DFT results

Compound	Space group	System	Method	Remark	Result	experiment
KBrCl2	R-3m	-	HSE	-	C44 5.64 GPa	-
CdO	P63/mmc	-	GGA-PBEsol	without LO-TO splitting	highest-frequency Γ mode without LO–TO splitting 377 cm^-1	CdO (rocksalt, Fm-3m): highest zone-centre phonon 262 cm⁻¹ (infrared measurements)
CoInSn4	P4/mmm	-	GGA-PBEsol	-	E_form 0.01 eV per atom	-
Ti2HfGa5	I4mm	using the Sc2HfGa5 cell parameters	vdW-DF3-opt1	-	average DOS within approximately ±0.2 eV of the Fermi level 0.604 states/eV per atom	-
PdPt2Pb2	R-3m	-	PET-OMat-S (machine-learned potential)	-	C44 30.64 GPa; VRH Poisson's ratio 0.417; vL (polycrystal) 2.958 km s⁻¹; vt (polycrystal) 1.113 km s⁻¹; elastic-constant Debye temperature TD 134.8 K	-
TiW2MoSi8	Pmmm	-	GGA-PBEsol	-	lowest zone-center optical phonon frequency (negative if imaginary) 151.5 cm^-1; electron-phonon coupling strength λ 0.192; electron mean free path at 300 K 12.89 nm	-
Mg3Zn3S2Se4	Cm	-	HSE	-	calculated Eg^dir 3.012 eV	-
Hf2WN3	I4/mmm	-	GGA-PBEsol	without LO-TO splitting	highest-frequency Γ mode without LO–TO splitting 619 cm^-1	-
Ti2PtNiGe2	P-4m2	-	PET-OMat-S (machine-learned potential)	-	atomic volume 16.6 Å^3/atom	-
TiN	P63/mmc	-	r²SCAN	-	average DOS within approximately ±0.4 eV of the Fermi level 0.439 states/eV per atom	-
Cd4AsP7	P2	-	GGA-PBEsol	-	vt (polycrystal) 2.397 km s⁻¹; elastic-constant Debye temperature TD 283.6 K	-
ZrTeH2	R3m	-	AM05	doubtful: the gap is so narrow that the bands may be crossed or inverted	calculated band gap 0.02 eV	-
In3GaTe2Se2	R3m	-	MVS	-	CBM effective mass 0.20 m₀	-
CoPt	Pmma	-	r²SCAN	-	magnetic moment per atom 1.27 Bohr magnetons per atom	CoPt (CuAu type, P4/mmm): saturation moment per atom 1 μB (0 K, ordered state)
ScGaAl2N4	P-42m	-	GGA-PBEsol	-	E_form -1.25 eV per atom	-
Zn3CdAs8	P-3m1	-	GGA-PBEsol	-	E_form 0.10 eV per atom	-